First-principles data

Sr2CaMgCl8 in Immm, no. 71 by HSE06 → volume 29.4 Å³ per atom
ZrPt2S4Te2 in C2/m, no. 12 by r2SCAN+D3(BJ) → volume 23.0 Å³ per atom
Ca2Ti2O5 in P4/mmm, no. 123 by HSE06 → volume 12.0 Å³ per atom
TiPt7 in I4/mmm, no. 139 by r2SCAN → volume 15.2 Å³ per atom
NbS in P-6m2, no. 187, -0.75% axial strain in the [1-100] direction by rev-vdW-DF2 → volume 15.6 Å³ per atom [experimental value: unstrained NbS (P-6m2): volume 15.55 Å³/atom (diffraction)]
C8H21NO4Te in P-1, no. 2 by rVV10 → volume 8.6 Å³ per atom
ScPt5In2 in I4/mmm, no. 139 by r2SCAN → volume 16.7 Å³ per atom
Hf3Co6B3Si2Ge in Fmm2, no. 42 by PET-MAD-S 1.6 (machine-learned potential) → volume 11.7 Å³ per atom
GaAlSTeSe in P1, no. 1 by SevenNet-0+D3(BJ) (machine-learned potential) → volume 25.1 Å³ per atom
TaMnPd2 in I4/mmm, no. 139 by LDA (remark: not the ground state) → volume 14.0 Å³ per atom
Ag2BiGaSe4 in P-1, no. 2, P-1-ordered by r2SCAN → volume 26.6 Å³ per atom
Ba2MgSeO6 in Fm-3m, no. 225, biaxially strained by +1.2% in the (001) plane by r2SCAN → volume 12.8 Å³ per atom
PbZrN2 in R-3m by BEEF-vdW → volume 15.2 Å³ per atom
Fe5In in P-3m1, no. 164 by PET-OMat-S (machine-learned potential) → volume 13.1 Å³ per atom
CdHgZn2S4 in P1, no. 1 by PBEsol → volume 22.0 Å³ per atom
CdSnAs2 in Ama2, +0.75% biaxial strain in the (001) plane by PET-MAD-S 1.6 (machine-learned potential) → volume 28.6 Å³ per atom
NaSnPO5 in C2/c by r2SCAN → volume 12.0 Å³ per atom
Li7TaO6 in R3, no. 146 by PBEsol → volume 9.1 Å³ per atom
Y2TaNbO8 in Pnc2, no. 30, under 12 GPa by r2SCAN → volume 12.1 Å³ per atom
MgCd2Hg2Te5 in Imm2, no. 44, biaxially strained by +4.5% in the (001) plane by HSE06 → volume 35.9 Å³ per atom
W3Au in Pm-3n, no. 223, -1.6% axial strain in the [111] direction by r2SCAN → volume 16.0 Å³ per atom
BaZn2Si in R3m, no. 160 by r2SCAN+rVV10 → volume 23.4 Å³ per atom
C2N4O4S3 in C2/c, at 3 GPa by PET-OMAD-S+D3(BJ) (machine-learned potential) → volume 12.5 Å³ per atom [experimental value: C2N4O4S3 (C2/c) at ambient pressure: volume 15.61 Å³/atom (293 K, diffraction)]
BaPdAs in P-6m2, no. 187 by sX-LDA → volume 24.7 Å³ per atom